{"compound": "cassiterite (SnO₂)", "system": "gap: G0W0, wavelength: 589, thickness: 500", "method": "r2SCAN with independent particles and G0W0's gap, where absorption reaches 1 per μm", "remark": "0.78 eV above the gap", "photon energy at which the absorption coefficient reaches 1 μm⁻¹ [eV]": 4.09}
{"compound": "Hf₂GaC", "space_group": "No. 194", "system": "(0001)-oriented surface, sites: 2", "method": "RPA, on RPBE's structures", "adsorption energy of CO in the random phase approximation [eV]": -2.47}
{"compound": "In₂AlAsSe₃", "space_group": "No. 8", "system": "(010)-oriented surface", "method": "HSE06, as a correction to r2SCAN+rVV10", "HSE06 ionization potential [eV]": 5.81, "depth of the HSE06 conduction band edge below the vacuum level at the most stable surface [eV]": 4.30}
{"compound": "HfZr₅N₅", "space_group": "No. 12", "system": "Ga as a dilute alloying solute", "method": "DFT (r2SCAN)", "enthalpy of dissolution per Ga atom [eV]": 2.40, "dissolution energy of gallium at saturation [eV]": 3.96, "ΔV_rel(Ga) [Å³]": 16.4}
{"compound": "Sr₇Al₁₆GeSi₁₆O₆₄", "space_group": "No. 1", "method": "hybrid DFT (HSE06)", "calculated VBM–CBM gap [eV]": 6.20}
{"compound": "CaZn₂Al₂", "space_group": "No. 139", "method": "DFT (r2SCAN)", "bulk modulus B [GPa]": 69}
{"compound": "La₆Ir₂Pt", "space_group": "No. 162", "method": "DFT (r2SCAN)", "volume [Å³/atom]": 33.9}
{"compound": "BaSrFe4O8", "space_group": "P-31m", "experiment": "volume 14.88 Å³/atom (diffraction)", "method": "r2SCAN+U", "volume [Å³/atom]": 14.9}
{"compound": "TaVO₅", "space_group": "No. 62", "method": "derived from a search for surface states (r2SCAN)", "fraction of the bulk semilocal band gap retained at the surface [%]": 90}
{"compound": "Ni₂InO₄", "space_group": "No. 227", "method": "DFT (r2SCAN)", "magnetization M [μ_B/atom]": 0.43}
{"compound": "Ru2FeSi", "space_group": "Fm-3m", "method": "r2SCAN+rVV10", "magnetization M [μ_B/atom]": 1.02}
{"compound": "AgIn2AsS2", "space_group": "I-4m2", "method": "r2SCAN+rVV10", "crystal density [g/cm3]": 5.17, "signed distance to the hull of all other phases (positive above) [meV per atom]": 54, "cohesive energy per atom [eV/atom]": 3.41}